Calculated properties

## Sn₂LaKO₆ [I4̄2m]
HSE06@PBE results
calculated band gap: 3.4 eV

## ZnTh₂N₃ [Immm]
DFT-HSE06 results
calculated band gap: 0.0 eV

## ordered Hf₀.₅Zr₀.₅O₂ [Pc], -2% uniaxial strain along [010]
DFT (LDA) results
calculated band gap: 3.9 eV

## KO₄Cl [F4̄3m]
HSE06@PBE results
calculated band gap: 7.0 eV
observed: KO4Cl (Pnma): band gap = 6.0 eV (approximate value)

## wurtzite InP [P63mc]
GW (G0W0 from PBEsol) results
calculated band gap: 0.9 eV
observed: InP (P63mc): band gap = 1.42 eV (nanostructure, 300 K, photoluminescence)

## ordered Mg₀.₅Cd₀.₅S [P3m1], +0.5% uniaxial strain along [1-100]
HSE06@PBE results
calculated band gap: 2.8 eV

## ordered Y₃Sc₀.₅In₀.₅N₄ [P2/m], +1% biaxial strain in the (001) plane
optB88-vdW results
calculated band gap: 0.5 eV

## ScYN₂ [P3̄m1]
DFT-r2SCAN results
calculated band gap: 0.4 eV

## ReTaSe₃Te [P3m1], at 6 GPa
PBE+D3(BJ) results
calculated band gap: 0.0 eV

## vacancy-ordered double perovskite Cs₂TeCl₆ [Fm3̄m], -2.4% uniaxial strain along [110]
DFT-HSE06 results
calculated band gap: 3.5 eV
observed: unstrained Cs2TeCl6 (Fm-3m): optical gap = 3.15 eV (powder, 300 K, UV-vis absorption)

## ZrSb₂ [Fddd], -2.25% biaxial strain in the (100) plane, other dimensions held
DFT-r2SCAN results
calculated band gap: 0.0 eV

## cubic TaNaO₃ [Pm3̄m], at 8 GPa
DFT (LDA) results
calculated band gap: 2.3 eV
observed: TaNaO3 (orthorhombic perovskite, Pnma) at ambient pressure: band gap = 4.0 eV

## ordered Mg₀.₂₅Cd₀.₂₅Zn₀.₅O [P3m1], -2.25% biaxial strain in the (0001) plane
HSE06@PBE results
calculated band gap: 1.9 eV

## TaNb₂TiC₄ [P2/m]
r2SCAN+rVV10 results
calculated band gap: 0.0 eV

## BiMgK [P4/nmm]
GW (G0W0 from PBE) results
calculated band gap: 0.9 eV
observed: band gap = 0.02 eV (single crystal, 5.2 K, scanning tunnelling spectroscopy)

## ordered Sn₀.₅Si₀.₅O₂ [C2]
HSE06@PBE results
calculated band gap: 5.0 eV

## ordered Mg₀.₅Zn₀.₅H₂O₂ [P2/m], +2.4% biaxial strain in the (100) plane, other dimensions held
HSE06@PBE results
calculated band gap: 4.8 eV

## ordered GaTe₀.₂₅Se₀.₂₅S₀.₅ [P3m1], -1% biaxial strain in the (0001) plane
r2SCAN+D3(BJ) results
calculated band gap: 0.7 eV

## Ti₂ZrPb₃O₉ [Cmmm]
HSEsol results
calculated band gap: 3.3 eV

## Ti₂HfGeO₈ [P2/m]
DFT-PBE results
calculated band gap: 1.7 eV

## TiBaO₃ [Amm2], +0.5% biaxial strain in the (001) plane
DFT-r2SCAN results
calculated band gap: 2.8 eV
observed: unstrained TiBaO3 (tetragonal, P4mm): band gap = 3.3 eV

## CdPbSe₂ [P3m1]
GW (G0W0 from PBE) results
calculated band gap: 1.5 eV

## GaIn₂P₃ [Imm2], -0.75% uniaxial strain along [100]
GW (G0W0 from PBEsol) results
calculated band gap: 1.7 eV

## GaMo [P2₁3]
TPSS results
calculated band gap: 0.0 eV

## cubic LaH₂
DFT-PBEsol results
calculated band gap: 0.0 eV
observed: band gap = 0 eV (a metal, no gap)

## ordered Hf₀.₂₅Ti₀.₇₅O₂ [Cm]
GFN1-xTB (tight binding) results
calculated band gap: 1.8 eV

## 4H-GaN [P63mc], started as P63mc
HSE06@PBE results
calculated band gap: 2.4 eV
observed: GaN (wurtzite, P63mc): band gap = 3.39 eV (298 K)

## ordered AlP₀.₄As₀.₆ [I4̄m2], -2% uniaxial strain along [100]
DFT-HSE06 results
calculated band gap: 1.9 eV

## ordered InSe₀.₂₅S₀.₇₅ [P6̄m2]
PBE+D3(BJ) results
calculated band gap: 0.7 eV

## Au₂Ge [P6₃/mmc]
DFT (LDA) results
calculated band gap: 0.0 eV

## PdPtSe₄ [P2₁/c]
HSE03 results
calculated band gap: 0.7 eV

## CaSrSn2O6 [P4/mmm]
PBE0 results
calculated band gap: 3.5 eV